[OFR2] MnP-type PtGe [Pnma]: volume = 16.2 Å³/atom [experimental value: volume 16.14 Å³/atom (diffraction)]
[RPBE] aluminate sodalite Al6Ca4O16W [I-43m]: calculated least direct gap = 4.14 eV
[G0W0@r²SCAN, plus r²SCAN's shift by spin-orbit coupling] F2S3SnSr2 [Pnma], structure relaxed at the r²SCAN level: calculated band gap = 3.92 eV [experimental value: F2S3SnSr2 (orthorhombic): band gap 3.06 eV]
[r²SCAN-L] GeIr [Pnma]: volume = 16.0 Å³/atom [experimental value: volume 15.37 Å³/atom (diffraction)]
[PBE+D3] hexagonal close-packed Tc: volume = 14.1 Å³/atom [experimental value: volume 14.30 Å³/atom (diffraction)]
[PBE] scheelite-type IKO4: formation energy = -0.68 eV/atom [experimental value: formation enthalpy -467.2 kJ/mol (298 K)]
[BEEF-vdW] pyrite-type RuSe2: lattice constant a = 6.041 Å [experimental value: a = 5.93 Å (C2 (pyrite type), diffraction)]
[r²SCAN+D4] CuAl2O4 [Fd-3m] (remark: in its own antiferromagnetic order): magnetic moment = 0.00 μB/atom
[r2SCAN] perovskite CrO3Sm: volume = 11.3 Å³/atom [experimental value: CrO3Sm (Pm-3m): volume 11.50 Å³/atom (diffraction)]
[vdW-DF-cx] rutile F2Mg [P42/mnm] (remark: without LO-TO splitting): highest zone-center phonon = 495 cm-1 [experimental value: highest zone-centre phonon 511.2 cm⁻¹ (rutile, single crystal, 300 K, Raman spectroscopy)]
[optB86b-vdW] LBO (B3LiO5): calculated band gap = 6.46 eV [experimental value: optical gap 8.0 eV (single crystal, absorption edge at 155 nm)]
[PBEsol] La3Te4 [I-43d]: lattice constant a = 9.525 Å [experimental value: a = 9.628 Å (diffraction)]
[AFQMC] Br2Mg [P-3m1], r2SCAN+rVV10 optimized structure: cohesive energy = 3.23 eV per atom [experimental value: cohesive energy 214 kcal/mol (298 K)]
[LDA] Cs2F6Hf [P-3m1] (remark: the highest of several in any direction): LO phonon at Γ = 545 cm⁻¹
[BLYP] CRe2 [P63/mmc]: bulk modulus = 357 GPa [experimental value: bulk modulus 375 GPa (single crystal, single-crystal XRD under compression)]
[optB88-vdW] Hg2Pt [P4/mmm]: longitudinal speed of sound = 2.89 km/s, transverse speed of sound = 1.30 km/s, Debye temperature = 150 K [experimental value: Debye temperature 167 K (tetragonal, from recoil-free fraction, two-phase HgPt + Hg2Pt sample, 199Hg Mössbauer spectroscopy)]
[vdW-DF-cx] AsISe [P21/c]: volume = 28.0 Å³/atom [experimental value: volume 30.09 Å³/atom (diffraction)]
[HSEsol] Bi2Fe4O9 [Pbam]: calculated least direct gap = 3.50 eV [experimental value: Bi2Fe4O9 (Pbam): smallest direct gap 2.8 eV (film, optical)]
[revPBE] LiO4Ti2 spinel (remark: the same as without the splitting, since it is a metal in revPBE): highest phonon at Γ with LO-TO splitting = 608 cm⁻¹
[vdW-DF-cx] chalcopyrite CuInS2 [I-42d] (remark: without LO-TO splitting): highest zone-center phonon = 317 cm-1 [experimental value: highest zone-centre phonon 328 cm⁻¹ (infrared spectroscopy)]
[B3LYP] B3 AlP: electronic permittivity = 7.05 [experimental value: electronic permittivity 7.4 (cubic)]
[revPBE+D3] rock-salt MnO (remark: D3 may have made this false): highest phonon at Γ with LO-TO splitting = 431 cm⁻¹, LO phonon at Γ = 431 cm⁻¹ [experimental value: zone-centre LO phonon 552 cm⁻¹ (infrared reflectivity oscillator fit)]
[r²SCAN0] H3O4P [P21/c]: volume = 10.0 Å³/atom [experimental value: volume 8.67 Å³/atom (295 K, diffraction)]
[optB88-vdW] D023 Al3Zr: formation energy = -0.50 eV/atom [experimental value: formation enthalpy -0.535 eV per atom (at 298 K, by solution calorimetry)]
[r²SCAN, harmonic] tetragonal F4LiY (remark: without LO-TO splitting): highest zone-center phonon = 473 cm-1 [experimental value: highest zone-centre phonon 447 cm⁻¹ (Raman)]
[revPBE+D3] YAH (AlO3Y): lattice constant a = 3.448 Å, lattice constant c = 11.448 Å [experimental value: a = 3.68, c = 10.52 Å ((1,0)-type)]
[r²SCAN with spin-orbit coupling, by independent particles and with the shift to HSE06's gap, at 589 nm] rock-salt BaO, structure relaxed at the r²SCAN level: refractive index = 1.97, birefringence = 0.000 [experimental value: refractive index 1.98 (at 589.3 nm, 293 K)]
[vdW-DF3-opt2] CeNaP2Se6 [P21/c]: volume = 25.0 Å³/atom [experimental value: volume 25.52 Å³/atom (293 K, diffraction)]
[PBE0] beta-CrK2O4: highest phonon at Γ with LO-TO splitting = 1021 cm⁻¹
[vdW-DF-cx] CsCuS6 [P-1]: volume = 24.4 Å³/atom [experimental value: volume 25.24 Å³/atom (diffraction)]
[optB88-vdW] cubic perovskite CaCl3Cs [Pm-3m]: calculated least direct gap = 5.65 eV
[r²SCAN+D3] matlockite-type BrFPb: elastic constant C33 = 44.5 GPa, elastic constant C44 = 22.2 GPa, elastic constant C66 = 31.7 GPa